First-principles data

When the InGa2AsSb2(11-20) surface in P3m1 (slab thickness = 8.6 Å) is calculated with HSE06, the electron affinity is 3.70 eV. When the (11-20) surface of Hg2SSe in P3m1 (8.5 Å film) is calculated with PBEsol, the electron affinity is 4.71 eV. When a sheet of Hf2ZrS2Se4 in Cm (1 layer) is calculated with LDA (remark: doubtful: it includes the strain energy of another functional's geometry), the formation energy per atom is -1.40 eV/atom. When CsMn2P2 in I4/mmm is calculated with MACE-MPA-0 (machine-learned potential), the formation energy per atom is -0.54 eV/atom. When the (010) surface of TiIrSi2 in Pmc21 (9.3 Å film) is calculated with PBE, the work function Φ is 4.73 eV. When undoped Sb2S3 (orthorhombic stibnite, Pnma) is measured, the band gap is 1.7 eV (single crystal, optical absorption). When P replacing S (2-fold site) in Sb2S3 in Pnma (8.33% P-doped) is calculated with PBE+D3(BJ), the calculated maximum gap around the Fermi energy is 0.770 eV and the calculated ε(lowest unoccupied) − ε(highest occupied) is 0.000 eV. When Al4AsP3 in P-43m is calculated with PW91+SOC, the average electron effective mass is 0.30 mₑ. When scandium gold germanide (ScAuGe) in F-43m is calculated with SCAN, the directionally averaged hole effective mass (harmonic mean) is 0.205 mₑ. When MoS2 (2H, P63/mmc) is measured, the hole mass is 0.8 m_e (in the basal plane, 20 K, ARPES). When 3R-MoS2 in R3m is calculated with PBEsol, the directionally averaged hole effective mass (harmonic mean) is 0.683 mₑ. We ran PBE on the Li3PSe4(100) surface in I-42m (slab thickness = 11.9 Å) and found that its calculated minimum direct energy gap is 1.456 eV. We ran r²SCAN+rVV10 on a (10-10)-cut slab of Hf (thickness ≈ 11 Å, Sc substituted for the outermost Hf) and found that its work function Φ is 3.43 eV. We ran LDA on copper chromium selenide (CuCrSe2) in R3m (remark: doubtful) and found that its spin polarization near the Fermi level is 25.83 %. When a neutral missing Nb atom in titanium niobium boride (TiNbB4) in P-3m1 (pure-element reservoirs, 54-atom supercell) is calculated with LDA (remark: doubtful: it includes the strain energy of another functional's geometry), the formation energy is 2.90 eV. When PtAu in P4/mmm is calculated with PBE, the directionally averaged bare plasma frequency is 6.982 eV, the Drude ħω_p (ab-plane component) is 7.163 eV, the free-carrier plasma energy in the c direction is 6.607 eV, the orientationally averaged ρλ figure of merit is 7.355 10⁻¹⁶ Ω m², the in-plane ρλ product is 6.862 10⁻¹⁶ Ω m² and the (ρλ)_c is 8.590 10⁻¹⁶ Ω m². When lead tin telluride (PbSnTe2) in R-3m is calculated with PBEsol, the unit-cell parameter a is 4.501 Å and the cell parameter along the c axis is 22.09 Å. As measured, GaTe (C2/m) has a band gap of 1.67 eV (nanostructure, 4 layers, room-temperature photoluminescence peak). When a 2D sheet of monoclinic GaTe (number of layers: 1) is calculated with HSE06@PBE, the calculated bandgap energy is 2.11 eV.